Simulation summary

Crystal & Space group & Case & expt. & Theory & Remark & Result \\
\hline
Al4TeSe2S & - & two-dimensional (2D) nanosheet, +6% biaxial strain in its plane & - & HSE06@PBE & - & calculated direct band gap 2.276 eV \\
Ag2NiGeO4 & Pmm2 & - & - & PET-OMat-S (machine-learned potential) & doubtful: it relaxed to a cell whose proportions differ from the given one's by over 8% & lowest optical-branch frequency at the BZ center (negative for an imaginary mode) 38.41 cm-1 \\
tantalum pentoxide (Ta2O5) & Cm & +4.5% shear strain between [100] and [010] & - & r2SCAN & doubtful: the result may have an error that comes from the set-up or the analysis & maximum first-shell O–neighbour separation r_max 2.536 Å \\
SrCuSb & P6_3/mmc & - & a = 4.52, c = 8.81 Å (single crystal, single-crystal X-ray photographs) & r2SCAN & - & a 4.514 Å; lattice parameter c 8.897 Å; crystal density 5.774 g cm⁻³; average nearest-neighbor distance 2.879 Å; distance from antimony to the closest atom in its first coordination shell 2.606 Å; maximum first-shell Sb–neighbour separation r_max 2.606 Å \\
WTiRu2O8 & P2/m & - & - & PBEsol & - & N(E) within ~0.4 eV of EF 0.520 states/eV per atom \\
LaAgTa2O7 & I-4m2 & -2% uniaxial strain along [110] & - & PBEsol & - & a 3.853 Å; lattice parameter c 21.38 Å; crystal density 7.544 g cm⁻³; average nearest-neighbor distance 2.029 Å; distance from silver to the closest atom in its first coordination shell 2.313 Å; maximum first-shell Ag–neighbour separation r_max 2.313 Å \\
tantalum (Ta) & Fm-3m & - & - & TPSS & doubtful: the cell is unstable against strain in DFT & second-order elastic constant C11 120.5 GPa; second-order elastic constant C12 243.4 GPa; second-order elastic constant C44 70.70 GPa \\
ordered Ga0.75Al0.25N & P3m1 & - & - & BLYP+D3 & - & electron effective mass m* 0.21 m0 \\
CdI2-type MgBr2 & P-3m1 & +1% biaxial strain in the (0001) plane & unstrained MgBr2 (P-3m1): band gap = 8.2 eV & HSE06@PBE & - & calculated band gap 5.41 eV \\
cubic cesium tin bromide & Pm-3m & - & - & PBE & - & mean atomic volume 41.3 A^3/atom \\
lanthanum silver oxysulfide (LaAgOS) & P4/nmm & - & volume = 18.74 Å³/atom (diffraction) & PBE & - & mean atomic volume 19.0 A^3/atom \\
monoclinic aluminum niobate & C2/m & -2.4% uniaxial strain along [100] & - & revPBE & - & ΔE vs. the undeformed cell 4.493 meV/atom; applied uniaxial stress (σ > 0 for tension) -5.027 GPa \\
Ge3C & P-6m2 & - & - & r2SCAN & - & N(E) within ~0.2 eV of EF 0.177 states/eV per atom \\
La3MnAl2O9 & P4/mmm & - & - & PET-OMat-S (machine-learned potential) & without LO-TO splitting & maximum zone-center phonon frequency (no LO-TO splitting) 692 cm-1 \\
β-indium monoselenide & - & - & band gap = 1.27 eV (300 K, optical absorption) & PBEsol+D3 & - & calculated direct band gap 0.376 eV \\
RuMnAl2 & P4/mmm & - & - & LDA & doubtful & total magnetic moment per atom 0.56 μB/atom \\
InAlPAs & Pmm2 & - & - & HSE06@PBE & - & calculated direct band gap 1.575 eV \\
Ba2CoMoO6 & Fm-3m & - & - & HSE06 & - & calculated band gap 0.00 eV \\
W3MoO12 & I4mm & +1% uniaxial strain along [110] & - & LDA & - & mean transverse strain ε_trans -0.356 % \\
tin disulfide (SnS2) & - & two-dimensional (2D) nanosheet, +0.75% biaxial strain in its plane & - & PET-MAD-S 1.6 (machine-learned potential) & - & lowest optical-branch frequency at the BZ center (negative for an imaginary mode) 190.1 cm-1 \\
FeCo3PtNi3 & P4mm & - & - & BLYP & - & N(E) within ~0.2 eV of EF 1.038 states/eV per atom; spin polarisation near the Fermi level -65.79 %; largest atomic spin magnetic moment 2.727 μ_B \\
Hg3S2Te & C2 & +2.4% biaxial strain in the (100) plane & - & GW (G0W0@PBE) & - & calculated direct band gap 1.221 eV \\
CdZn3Se2Te2 & P-4m2 & - & - & RPBE & - & mean atomic volume 29.1 A^3/atom \\
ordered RuCl2.5Br0.5 & Amm2 & -3% biaxial strain in the (001) plane & - & rev-vdW-DF2 & doubtful & ΔE vs. the undeformed cell 11.01 meV/atom \\